Calculated properties

Calculations on LiLa2AuO2Te2 [P-4m2] with DFT-HSE06 yield a computed smallest direct gap of 2.182 eV.
With DFT-HSE06, we obtain for K2HfBrI5 [I4mm] a computed smallest direct gap of 2.949 eV.
Calculations on Sr2HfSe4 [Pbam] (in the unit cell of Sr2HfS4) with DD-RSH-CAM yield a computed smallest direct gap of 1.829 eV.
With DFT-HSE06, we obtain for CuCNTe [R3m] a computed smallest direct gap of 2.566 eV.
With WC, we obtain for AgSeO3 [P21/m] a computed smallest direct gap of 0.785 eV.
In the lab, InP0.4As0.6 (alloy, F-43m) shows a band gap of 0.79 eV (film, 77 K, photoluminescence). Calculations on ordered InP0.4As0.6 [I-4m2] with PBE0 yield a computed smallest direct gap of 1.120 eV.
Calculations on MgB2O4 [C2/c] with DFT-HSE06 yield a computed smallest direct gap of 8.994 eV.
Calculations on BaGeAs2O8 [C2/m] with DFT-HSE06 yield a computed smallest direct gap of 5.165 eV.
Calculations on SrSc2ZrO6 [P-3m1] with DFT-HSE06 yield a computed smallest direct gap of 4.856 eV.
Calculations on ordered Ge0.2Si0.8 [I-4m2] (pressure: 1 GPa) with evGW@r²SCAN yield a computed smallest direct gap of 1.131 eV.
With WC, we obtain for GeSi2 [I-4m2] (-1% biaxial strain in the (001) plane) a computed smallest direct gap of 0.558 eV.
Calculations on ordered In0.5GaAl0.5O3 [R-3] (pressure: 5 GPa) with HSEsol yield a computed smallest direct gap of 4.698 eV.